First-principles data

intermetallic NbRe₃ (space group Cmmm, #65) | GGA-PBEsol | density of states N(E) averaged over approximately EF ± 0.2 eV: 0.968 states/eV per atom | Fermi-surface average of vF: 5.220 10⁵ m/s
aluminum vanadium telluride AlVTe₄ (space group I4̄, #82) | PET-OMat-S (machine-learned potential) | wavenumber of the lowest-lying optical phonon at the Brillouin zone centre (negative if imaginary): 39.47 cm⁻¹
ordered CdS₀.₅Se₀.₅ (space group Cm, #8), Cm chemical order, 56% hetero-pairs | PET-OMAD-S (machine-learned potential) | volume: 26.4 Å3/atom
KAlTe2 (space group P3m1) | SevenNet-0 (machine-learned potential) | formation enthalpy: -0.62 eV/atom
Fe3Ni8Si5 (space group Pm-3m) | GGA-PBE | volume: 11.2 Å3/atom
In3AlO6 (space group R3) | GGA-PBE | formation enthalpy: -1.82 eV/atom
Sn3Ge2SiN8 (space group Pm) | RPBE (remark: doubtful: it includes the strain energy of another functional's geometry) | formation enthalpy: 0.22 eV/atom
smithsonite (zinc(II) carbonate), 5 GPa | GGA-PBE | average electron effective mass: 0.69 m₀
Al₃N₂P (space group Imm2, #44) | GGA-PBE | calculated bandgap: 0.00 eV
Y2InN3 (space group P-3m1) | GGA-PBE | volume: 14.2 Å3/atom
CrB-type zirconium monosilicide | r²SCAN | formation enthalpy: -0.98 eV/atom; vs experiment: ZrSi (phase not stated): formation enthalpy = -0.77 eV/atom (298 K)
cubic lead(II) titanate, Pmmm initial structure | GGA-PBE | formation enthalpy: -2.29 eV/atom; vs experiment: PbTiO3 (distorted CaTiO3 type, P4mm): formation enthalpy = -286.5 kcal/mol (298 K)
BaGeK₂O₄ (space group I4̄, #82), 3 GPa | GGA-PBEsol | average electron effective mass: 0.42 m₀
scandium lead bismuth oxide ScPb₂BiO₆ (space group Fm3̄m, #225), lattice parameters set to ScPb₂TaO₆ values | GGA-PBEsol | calculated bandgap: 2.36 eV
intermetallic MnFePtCo₉ (space group P3m1, #156), (0001) in-plane biaxial strain of +1% | SevenNet-0 (machine-learned potential) | strain energy per atom: 2.204 meV atom⁻¹ | mean biaxial stress (tension positive): 3.071 GPa
TiNbRuAl (space group F-43m), at 10 GPa | MACE-MPA-0 (machine-learned potential) | volume: 15.2 Å3/atom
barium silver oxide BaAg₂O₂ (space group P3̄m1, #164) | GGA-PBE | volume: 18.3 Å3/atom
barium gold indium chloride Ba₂AuInCl₈ (space group P4mm, #99), 0.5 GPa | PBE+D3(BJ) (remark: doubtful) | density of states N(E) averaged over approximately EF ± 0.4 eV: 0.124 states/eV per atom
barium titanium zirconium oxide Ba₃Ti₂ZrO₉ (space group Cmmm, #65), (001) in-plane biaxial strain of -2.4% | rigid-ion Morse (force field) | strain energy per atom: 15.97 meV atom⁻¹ | mean biaxial stress (tension positive): -8.304 GPa
GePd₂Pt₂Si₃ (space group Pm, #6), [100]–[010] shear strain: +4.5% | GGA-PBEsol | density of states N(E) averaged over approximately EF ± 0.2 eV: 0.250 states/eV per atom | strain energy per atom: 7.319 meV atom⁻¹ | τ_shear: 3.465 GPa
elemental rhodium (space group Fm3̄m, #225) | GFN1-xTB (tight binding) | volume: 14.2 Å3/atom; vs experiment: volume = 13.75 Å³/atom (diffraction)
S₂Sc₂Se (space group I4̄m2, #119), 6 GPa | LDA | volume: 21.2 Å3/atom
HfSnSe3Te (space group Cm), +2% biaxial strain in the (100) plane | PBE+D3(BJ) (remark: doubtful) | strain energy per atom: 5.807 meV atom⁻¹
thorium cadmium selenide ThCdSe₃ (space group Cmcm, #63) | GGA-PBEsol | calculated minimum vertical band gap: 0.810 eV